When Ba$_3$Bi$_2$RuO$_9$ (barium bismuth ruthenium oxide) in #2 is calculated with r²SCAN, the largest atom-resolved magnetic moment is 1.62 μ_B, the μ$_{0M}$ is 0.00 T and the E(lowest non-FM order) − E(FM) is -12 meV per magnetic atom.
When the (001) surface of Y6CrGe2S14 in P1 is calculated with r²SCAN+rVV10, the χ (semilocal DFT) is 3.99 eV and the ionization potential (semilocal DFT) is 4.52 eV.
When a (010) slab of HT-clinoenstatite MgSiO$_3$ is calculated with r²SCAN, the γ$_{surf}$ is 1.27 J m-2.
When chalcopyrite ZnSnAs$_2$ in #122 is calculated with r²SCAN+rVV10, the elongation of the Wulff shape is 1.07, the equilibrium morphology flatness is 1, the percentage area of the main crystallographic form in the equilibrium habit is 32 %, the average surface energy of the equilibrium crystal shape is 0.84 J m-2, the energy of formation for a particle 5 nanometres in size is -0.087 eV atom⁻¹ and the sphericity of the Wulff shape is 0.97.
We ran r²SCAN+rVV10 on uzonite (As$_4$S$_5$) and found that its volume per atom is 25.2 Å³/atom. When it is measured, the volume is 25.16 Å³/atom (diffraction).
We ran r²SCAN on Au$_8$Zn$_2$Sb (gold zinc antimonide) in #167 and found that its formation energy per atom is -0.05 eV atom⁻¹.
When intermetallic ScCuSn in #186 is calculated with r²SCAN+rVV10, the G is 64 GPa and the Young's modulus is 157 GPa.
We ran r²SCAN on the (01-15) surface of TaNb2C2 in R-3m (remark: on (01−15), next to Nb) and found that its r2SCAN activation energy for dissociation of adsorbed H$_2$ is 0.05 eV, its final-state energy for H$_2$ dissociation onto adjacent sites (r2SCAN) is -0.77 eV and its H$_2$ dissociation TS energy (r2SCAN) is -0.24 eV.
When Zr$_{15}$N$_{16}$ (zirconium nitride) in #2 (compare: elements) is calculated with LDA, the volume V calculated within the local density approximation (LDA) is 11.86 Å³/atom and the E$_f$ (LDA) is -2.090 eV atom⁻¹.
We ran r²SCAN on a neutral C vacancy in Nb3AlC2 in P63/mmc (C-rich) and found that its formation energy is 1.47 eV.
When a (001) slab of intermetallic Sm$_2$Ru$_5$Ga$_9$ in #139 is calculated with RPA, on RPBE's structures, the CO adsorption energy E$_{ads}$ calculated within the random-phase approximation (RPA) is -2.42 eV.
We ran derived from HSE06, and from the study of doping limits (r²SCAN, against HSE06's band edges) on chalcopyrite AgAlTe$_2$ and found that its doping-limit window width is 1.37 eV.
We ran r²SCAN on a (101) slab of orthorhombic CaZrO$_3$ in #62 and found that its γ$_{surf}$ is 1.35 J m-2.
When intermetallic MnAl$_3$ in #139 is calculated with r²SCAN, the Fermi velocity (RMS average) is 4.72 10⁵ m/s, the plasma frequency for light polarized along a is 4.26 eV, the intraband plasma frequency for b-axis polarisation is 4.26 eV and the unscreened plasma frequency along c is 3.40 eV.
We ran r²SCAN on Hf$_2$B (hafnium boride) in #166 and found that its volume per atom is 17.7 Å³/atom.
When interstitial Al in Cu2In2Te3S in C2 is calculated with r²SCAN+rVV10, against HSE06's band edges, the deepest defect transition level, from the nearer of the VBM and CBM is 0.10 eV.
When MgCd2Se2S in Cmc21 is calculated with r²SCAN+rVV10, the volume per atom is 26.3 Å³/atom.
When O5 P2 in #43 is calculated with r²SCAN, the dimensionless Fröhlich parameter α (electrons) is 1.77, the electron Fröhlich polaron binding energy E$_{pol}$ is 173.6 meV, the Fröhlich polaron mass for electrons is 0.762 m_e, the Fröhlich polaron coupling constant α$_h$ of valence-band holes is 6.80, the high-frequency relative permittivity used in polaron modelling is 2.43 and the static dielectric constant ε$_0$ in the Fröhlich polaron model is 4.7.
When GeAs2Se4 in R-3m is calculated with r²SCAN, the ε$_{elec}$ from r2SCAN is 32.58.
We ran r²SCAN+DMFT at 300 K with a fixed double counting on intermetallic Co$_8$Ni$_3$ in #12 (double counting: fixed, kelvin: 300) and found that its spectral weight on magnetic ions normalised to the total at the poorer edge of the DMFT energy gap, assigned 0 if there is no gap or a broad band sets it is 0.00 %.
We ran r²SCAN on Cs1 F7 Sb2 in #15 and found that its calculated minimum direct energy gap is 4.89 eV.
We ran r²SCAN on Ti6GaC4 in Cmcm and found that its calculated bandgap is 0.00 eV.
We ran r²SCAN+rVV10 on B1 ScSe and found that its elongation of the Wulff shape is 1, its equilibrium morphology flatness is 1, its percentage area of the main crystallographic form in the equilibrium habit is 100 %, its average surface energy of the equilibrium crystal shape is 0.618 J m-2, its energy of formation for a particle 5 nanometres in size is -1.718 eV atom⁻¹ and its sphericity of the Wulff shape is 0.81.
We ran the study of doping limits (r²SCAN, against HSE06's band edges) on BaAg2O2 in I41/amd and found that its n-type Fermi-level pinning position below the conduction band edge is 1.38 eV.
We ran r²SCAN on rock salt ZnS in #225 and found that its G is 54 GPa and its Young's modulus is 138 GPa. Experimentally, ZnS (phase not stated) has a Young's modulus of 74 GPa. Experimentally, ZnS (β, F-43m) has a shear modulus of 31.2 GPa.
We ran r²SCAN0 on Mg$_8$Sc$_{15}$IrO$_{32}$ (magnesium scandium iridium oxide) in #166 and found that its volume per atom is 11.7 Å³/atom.
When ordered CaSe$_{0.25}$S$_{0.75}$ in #221 is calculated with r²SCAN, the volume per atom is 23.9 Å³/atom.
When Zr3N4 in Pnma (no spin) is calculated with r²SCAN, the formation energy per atom is -1.74 eV atom⁻¹.
We ran r²SCAN on a neutral In-site vacancy (VIn) in intermetallic LaPdIn$_5$ in #123 and found that its vacancy-induced change in total magnetic moment is 0.00 μ_B.
When a neutral Hf vacancy in Pt2HfSi in Pnma (Hf-rich) is calculated with r²SCAN, the formation energy is 3.29 eV.
When La4IrAg in F-43m is calculated with r²SCAN, the G is 6 GPa and the Young's modulus is 17 GPa.
When the (100) surface of ZrNi3Ge2 in C2/m is calculated with RPBE, the hydrogen adsorption energy calculated with the RPBE functional is -0.69 eV, the chlorine adsorption energy calculated with the RPBE functional is -1.74 eV and the RPBE adsorption energy difference E$_{ads}$(H) − E$_{ads}$(Cl) is 1.05 eV.